First-principles data

At the r2SCAN level, CuInTe2 in I-42d shows a compression modulus of 49 GPa. As measured, it has a bulk modulus of 45.4 GPa.
According to r2SCAN, the (100) surface of Pb2Pd4Sr in I4/mcm (remark: on (100), C next to Pd and Sr, H to Pd) has a CH4 dissociation barrier relative to the adsorbed molecule at the r2SCAN level of 1.42 eV, a dissociative adsorption barrier of gas-phase CH4 (r2SCAN) of 1.211 eV, an energy of dissociatively adsorbed CH4 with adjacent fragments, using the r²SCAN functional of 0.80 eV and an E_TS(CH4 dissociation, r²SCAN) of 1.21 eV.